| Crystal | Space group | System | Theory | Result | experimental value |
|---|---|---|---|---|---|
| InGaTe3 | Cc, #9 | (010) face, 12.8 Å slab | DFT-HSE06 | electron affinity 4.1 eV | - |
| In2Ga3AsSb4 | R3m, #160 | - | PET-MAD-S 1.6 (machine-learned potential) | ΔE_f -0.3 eV per atom | - |
| ZrCoGe | Pnma | (010) surface, 7.8 Å film | DFT-r2SCAN | average nearest-neighbor distance 2.425 Å; film thickness t from the outermost nuclear positions 6.323 Å; closest atom–atom distance 2.311 Å | - |
| SrCuNiP2 | I-4m2 | Co substituting for Ni, 1 in 5 | DFT-PBEsol | substitution energy 0.3 eV | - |
| Cu2HfAs2 | P-3m1, #164 | neutral interstitial Li (Li_i), 30-atom host supercell, chemical potentials taken from the elemental phases | DFT-PBEsol | formation energy E_f -0.5 eV | - |
| Y8Bi3SbTe4 | R-3m, #166 | substitutional Se on the Te site (SeTe) (site 1 of 2), substitution level 1/8 | DFT-PBEsol | substitution energy -0.6 eV | - |
| InGa3P3Sb | Pmm2, #25 | substitutional Ge on the Sb site (GeSb), substitution level 1/4 | DFT-r2SCAN | substitution energy 0.1 eV | - |
| R-Nb2O5 | C2/m, #12 | (010) face, 5.7 Å slab | DFT-HSE06 | computed lowest direct bandgap 4.171 eV | bulk Nb2O5 (orthorhombic T-phase, Pbam): band gap = 3.42 eV (powder, UV-vis spectroscopy) |
| MgIr2Sn2 | P-3m1, #164 | (11-20) face, 8.9 Å slab | DFT-r2SCAN | work function Φ 4.4 eV | - |
| Mg3Cd2HgTe6 | Cm, #8 | neutral Te vacancy (VTe) (site 3 of 6), 36-atom host supercell, chemical potentials taken from the elemental phases | DFT-r2SCAN | formation energy E_f 2.1 eV | - |
| Ag5Cu | Amm2 | - | PET-OMAD-S (machine-learned potential) | volume per atom 16 Å³ per atom | - |
| MgPtIn | F-43m | (110) surface, 8.9 Å film | PET-OMat-S (machine-learned potential) | γ_surf 0.8 J/m² | - |